First-principles data

Formula & Space group & Case & Functional & Remark & Result & experiment \\
\hline
Na$_2$HgSiO$_4$ & C222$_1$, orthorhombic & - & DFT (PBEsol) & - & electron effective mass 0.46 m_e & - \\
Ti$_2$Nb$_2$CN$_3$ & Pmmm, orthorhombic & - & PET-OMAD-S (machine-learned potential) & - & formation energy -1.42 eV/atom & - \\
paraelectric SrBi$_2$Ta$_2$O$_9$ & I4/mmm, tetragonal & at 4 GPa & PET-OMat-S (machine-learned potential) & - & volume 13.4 Å³/atom & SrBi2Ta2O9 (I4/mmm) at ambient pressure: volume = 13.85 Å³/atom (diffraction) \\
high-temperature clinoenstatite (MgSiO$_3$) & C2/c, monoclinic & - & DFT (LDA) & doubtful: it includes the strain energy of another functional's geometry & formation energy -3.19 eV/atom & MgSiO3 (enstatite, Pbca): formation enthalpy = -1545.6 kJ/mol (298.15 K) \\
MgGeO$_3$ ilmenite & - & - & r2SCANh & - & computed smallest direct gap 5.384 eV & MgGeO3 (Pbca): optical gap = 5.68 eV (polycrystal, 295 K, diffuse reflectance) \\
Pb$_7$Bi$_4$Se$_{13}$ & C2/m, monoclinic & +0.5% uniaxial strain along [100] & r2SCAN+rVV10 & - & hole mass (harmonic mean over directions) 0.730 m_e & - \\
ZrHfSe$_4$ & P$\bar{4}$m2, tetragonal & - & DFT (PBEsol) & - & formation energy -1.07 eV/atom & - \\
NiAl$_2$ & I4/mmm, tetragonal & - & DFT (PBEsol) & - & lattice constant a 3.143 Å; lattice constant c 7.982 Å; density 4.746 g/cm³; mean distance to the nearest neighbour 2.528 Å; shortest distance from Al to its first shell of neighbours 2.515 Å; longest distance from Al to its first shell of neighbours 2.733 Å & - \\
SbI$_3$ & P$\bar{3}$1m, trigonal & - & DFT (PBE) & - & computed smallest direct gap 1.740 eV & SbI3 (R-3): band gap = 2.3 eV \\
MgZnW$_2$O$_8$ & P2, monoclinic & - & DFT (PBE) & - & electron effective mass 1.72 m_e & - \\
Na$_4$Br$_3$Cl & Pm$\bar{3}$m, cubic & +1% biaxial strain in the (001) plane & DFT (LDA) & - & hole mass (harmonic mean over directions) 0.921 m_e; energy relative to the unstrained cell 0.810 meV/atom; mean in-plane stress, positive in tension 0.625 GPa & - \\
Sc$_4$GaN$_5$ & C2/m, monoclinic & +2% biaxial strain in the (100) plane, other dimensions held & DFT (PBE) & doubtful & energy relative to the unstrained cell 12.65 meV/atom & - \\
Mg$_3$Y$_2$As$_4$ & P$\bar{4}$3m, cubic & -0.75% biaxial strain in the (001) plane & DFT (PBE) & - & lowest optical phonon at the zone centre (negative if imaginary) 68.90 cm⁻¹; mean electronic relative permittivity 8.171; long-wavelength refractive index (mean over directions) 2.858 & - \\
Al$_4$P$_2$AsSb & Pmm2, orthorhombic & -3% biaxial strain in the (010) plane, other dimensions held & DFT (r2SCAN) & - & computed smallest direct gap 0.629 eV & - \\
hcp Zr & - & +2% biaxial strain in the (10-10) plane & MACE-MPA-0 (machine-learned potential) & - & energy relative to the unstrained cell 8.407 meV/atom; mean in-plane stress, positive in tension 2.852 GPa & - \\
TiV$_2$NbO$_8$ & Cmmm, orthorhombic & -1.5% biaxial strain in the (001) plane & DFT (PBEsol) & - & longest distance from V to its first shell of neighbours 1.974 Å; strain normal to the (001) plane 1.136 % & - \\
TlAlPAs & Pmm2 & - & DFT (r2SCAN) & without LO-TO splitting & highest zone-center phonon 400 cm-1 & - \\
GeBiSbS$_4$ & R3m, rhombohedral & - & DFT (LDA) & doubtful & hole mass (harmonic mean over directions) 0.246 m_e & - \\
HfGeSi2O8 & P2221 & - & DFT (PBE) & - & formation energy -2.42 eV/atom & - \\
Ge$_2$ZrSiO$_6$ & P4/mmm, tetragonal & - & DFT (LDA) & - & electron effective mass 0.23 m_e & - \\
In$_7$AlP$_6$As$_2$ & Pm, monoclinic & - & MACE-MPA-0+D3(BJ) (machine-learned potential) & - & lowest optical phonon at the zone centre (negative if imaginary) 40.75 cm⁻¹ & - \\
Ga2TeSe & R3m & - & PBE0@PBE & doubtful: the step to a band edge, which was taken from another method's bands, may not hold here & computed smallest direct gap 1.105 eV & GaTe0.5Se0.5 (alloy, monoclinic, C2/m): band gap = 1.8 eV (nanostructure, photoluminescence) \\
Al$_3$InN$_4$ & Pm$\bar{3}$m, cubic & - & DFT (LDA) & - & volume 9.4 Å³/atom & - \\
CoAuGe$_2$ & Pmn2$_1$, orthorhombic & -4.5% uniaxial strain along [100] & DFT (PBE) & - & computed band gap 0.00 eV & - \\
VPtSi & P-62m & - & PET-OMat-S (machine-learned potential) & not the ground state & volume 14.5 Å³/atom & - \\
Mn$_2$CoNi & P2/m, monoclinic & - & DFT (PBEsol) & - & volume 10.2 Å³/atom & - \\
CuAu-ordered InGaSb$_2$ & P$\bar{4}$m2, tetragonal & - & PET-OMAD-S+D3(BJ) (machine-learned potential) & without LO-TO splitting & highest zone-center phonon 211 cm-1 & - \\
MnSiS$_3$ & - & nanosheet & rev-vdW-DF2 & - & density of states within about 0.2 eV of the Fermi level 0.448 states/eV per atom; spin polarisation near the Fermi level -45.47 %; largest spin moment on one atom 2.401 μB & - \\
SrAu5 & P6/mmm & -0.75% uniaxial strain along [0001] & PW91 & - & density of states within about 0.2 eV of the Fermi level 0.368 states/eV per atom & - \\
BaSr$_2$TiCrO$_8$ & R3m, rhombohedral & - & DFT (PBEsol) & doubtful & electron effective mass 5.66 m_e & - \\
CoNi$_3$B$_2$ & Fmm2, orthorhombic & +0.75% biaxial strain in the (001) plane & DFT (LDA) & - & density of states within about 0.2 eV of the Fermi level 0.760 states/eV per atom; spin polarisation near the Fermi level -14.40 %; largest spin moment on one atom 0.528 μB & - \\
B2 YRh & Pm-3m & - & MACE-MPA-0 (machine-learned potential) & - & shear modulus (Hill average) 39.23 GPa; Young's modulus (Hill average) 105.0 GPa; elastic constant C11 165.3 GPa; elastic constant C12 79.21 GPa; elastic constant C44 36.86 GPa; Poisson's ratio (Hill average) 0.338 & - \\